DFT results

Co5Mo3 (space group R32) by PET-OMat-S (machine-learned potential) -> second-order elastic constant C44 76.71 GPa, ν_H 0.369, longitudinal sound speed in the polycrystalline material 5.552 km/s, v_t (polycrystal) 2.530 km/s, Debye temperature from elastic constants 366.1 K
Sb2Te3 (space group R-3m) by LDA -> second-order elastic constant C44 49.77 GPa, ν_H 0.258, longitudinal sound speed in the polycrystalline material 3.698 km/s, v_t (polycrystal) 2.113 km/s, Debye temperature from elastic constants 222.6 K [experimental value: longitudinal speed of sound = 2.95 km/s (polycrystal, 300 K, resonant ultrasound), transverse speed of sound = 1.75 km/s (polycrystal, 300 K, resonant ultrasound), Debye temperature = 160 K]
ordered InAs0.5Sb0.5 (space group P-4m2) by GGA-PBEsol -> second-order elastic constant C44 29.47 GPa, ν_H 0.303, Vickers hardness (empirical model) 3.384 GPa, longitudinal sound speed in the polycrystalline material 3.736 km/s, v_t (polycrystal) 1.984 km/s, Debye temperature from elastic constants 209.9 K
InAgO (space group P4/mmm) by RPBE -> second-order elastic constant C44 7.19 GPa
Ba2SrTi3O9 (space group P-3m1) by rigid-ion Morse (force field) -> second-order elastic constant C44 76.99 GPa, ν_H 0.270, longitudinal sound speed in the polycrystalline material 7.045 km/s, v_t (polycrystal) 3.957 km/s, Debye temperature from elastic constants 563.6 K
B2NP (space group P3m1) by PET-OMat-S (machine-learned potential) -> second-order elastic constant C44 164.2 GPa, ν_H 0.192, Vickers hardness (empirical model) 25.07 GPa, longitudinal sound speed in the polycrystalline material 11.75 km/s, v_t (polycrystal) 7.250 km/s, Debye temperature from elastic constants 1155 K
CdPbSTe (space group R3m) by PET-OMat-S (machine-learned potential) -> second-order elastic constant C44 14.69 GPa, ν_H 0.354, longitudinal sound speed in the polycrystalline material 3.070 km/s, v_t (polycrystal) 1.459 km/s, Debye temperature from elastic constants 161.5 K
IrCu2 (space group P-3m1) by PET-OMat-S (machine-learned potential) -> second-order elastic constant C44 60.91 GPa, ν_H 0.320, longitudinal sound speed in the polycrystalline material 4.796 km/s, v_t (polycrystal) 2.469 km/s, Debye temperature from elastic constants 350.1 K
Ge2SbInS5 (space group P3m1) by r2SCAN+rVV10 -> second-order elastic constant C44 18.82 GPa, ν_H 0.291
PtPdSi4 (space group R-3m) by PET-OMat-S (machine-learned potential) -> second-order elastic constant C44 19.99 GPa, ν_H 0.399, longitudinal sound speed in the polycrystalline material 4.924 km/s, v_t (polycrystal) 2.020 km/s, Debye temperature from elastic constants 272.9 K
WRuSi (space group P-62m) by PET-OMat-S (machine-learned potential) -> second-order elastic constant C44 101.8 GPa
B2 CdAg, keeping the MgAg lattice by LDA -> second-order elastic constant C44 72.24 GPa, ν_H 0.411